r2SCAN meta-GGA predicts that ordered Sn<sub>0.125</sub>Si<sub>0.875</sub> (P-4m2, no. 115) has a unit-cell edge length a of 3.940 Å, a c of 11.19 Å, a crystallographic density D<sub>x</sub> of 3.015 g/cm³, a mean NN distance of 2.394 Å, a shortest Sn–neighbor distance in the first coordination shell of 2.543 Å and a maximum distance from Sn to its first-shell neighbors of 2.543 Å.
vdW-DF3-opt1 predicts that Ag<sub>2</sub>Si (P4/nmm, no. 129) (remark: without LO-TO splitting) has a highest Γ-point phonon frequency of 292 cm^-1.
OFR2 gives YAgNiGe<sub>2</sub> (I-4m2, no. 119) a computed VBM–CBM gap of 0.00 eV.
DD-RSH-CAM gives CdPbF<sub>6</sub> (R-3, no. 148) (biaxial ε<sub>∥</sub> = +3%, (0001) plane) a computed smallest direct gap of 7.582 eV.
DFT (PBEsol) gives Ti<sub>2</sub>C (P-3m1, no. 164) a computed VBM–CBM gap of 0.00 eV.
r2SCAN meta-GGA predicts that SiSe<sub>2</sub> (Ibam, no. 72) has a lowest ω<sub>opt</sub>(Γ) (< 0 if imaginary) of -31.74 cm^-1.
DFT (PBEsol) gives In<sub>2</sub>HfCl<sub>2</sub>Br<sub>4</sub> (C2/m, no. 12) a hole effective mass m<sub>h</sub>* harmonically averaged over directions of 0.658 m_e.
vdW-DF2 gives MoAl<sub>4</sub> (I4/m, no. 87) (lattice parameters set to CoAl<sub>4</sub> values) a computed VBM–CBM gap of 0.00 eV.
DFT (PBEsol) gives LiBaAs (P-6m2, no. 187) a bulk modulus B<sub>0</sub> of 38 GPa.
PBEsol+D3(BJ) gives BaHOCl (P6<sub>3</sub>mc, no. 186) a ⟨ε<sub>∞</sub>⟩ of 2.819, a static refractive index n(0) averaged over directions of 1.679 and a birefringence Δn (n<sub>e</sub> − n<sub>o</sub>) of -0.027.
rSCAN predicts that BaAsH (P2<sub>1</sub>/m, no. 11) has a hole effective mass m<sub>h</sub>* harmonically averaged over directions of 0.316 m_e.
DFT (PBEsol) predicts that FeZnAl (Fmm2) (remark: doubtful: the average over energy may be far from the value at the Fermi level itself, and can even change the other way) has a density of states within about 0.4 eV of the Fermi energy of 0.752 states/eV per atom.
DFT (PBEsol) gives LuNbO<sub>4</sub> (C2/m, no. 12) a ⟨ε<sub>∞</sub>⟩ of 4.395 and a static refractive index n(0) averaged over directions of 2.096.
r2SCAN meta-GGA predicts that Al<sub>2</sub>NP (Pmn2<sub>1</sub>, no. 31) has a lowest ω<sub>opt</sub>(Γ) (< 0 if imaginary) of 108.4 cm^-1, a directionally averaged lattice thermal conductivity κ<sub>L</sub> at room temperature of 36.80 W m-1 K-1 and a lattice thermal conductivity (κ<sub>xx</sub> + κ<sub>yy</sub> + κ<sub>zz</sub>)/3 at room temperature with one isotope per element of 36.81 W m-1 K-1.
GW (G0W0@r²SCAN) predicts that Ba2AuAs (Fm-3m) has a computed VBM–CBM gap of 1.01 eV.
r2SCAN meta-GGA gives Nd2W2O9 (P-1) a maximum site-projected spin moment of 2.671 μB.
r2SCAN meta-GGA gives Ag3H2F (I4/mmm) (remark: without LO-TO splitting) a highest Γ-point phonon frequency of 1605 cm^-1.
DFT (PBEsol) gives LaMoN<sub>3</sub> (Pmc2<sub>1</sub>, no. 26) (remark: doubtful: it relaxed to a cell whose proportions differ from the given one's by over 8%) a hole effective mass m<sub>h</sub>* harmonically averaged over directions of 0.860 m_e and a highest Gamma-point phonon wavenumber of the calculated cell of 913.2 cm^-1.
DFT (PBEsol) predicts that CaPdAg<sub>4</sub> (F-43m, no. 216) has a bulk modulus B<sub>0</sub> of 95 GPa.
HSE06 hybrid DFT predicts that Ni2B (I4/mcm) has a V/N of 8.5 Å^3/atom. As measured, it has a volume of 8.82 Å³/atom (diffraction).
rev-vdW-DF2 gives Ni<sub>3</sub>C (R-3c, no. 167) a V/N of 9.7 Å^3/atom.
SevenNet-l3i5 (machine-learned potential) gives ScPd<sub>5</sub>S (P4/mmm, no. 123) a bulk modulus B<sub>0</sub> of 144 GPa.
DFT (PBEsol) predicts that NaF<sub>3</sub> (R-3m, no. 166) has a computed smallest direct gap of 2.276 eV.
HSE06 hybrid DFT predicts that Ti<sub>3</sub>Cr<sub>2</sub> (R-3m, no. 166) has a formation energy from the elements of 0.40 eV/atom.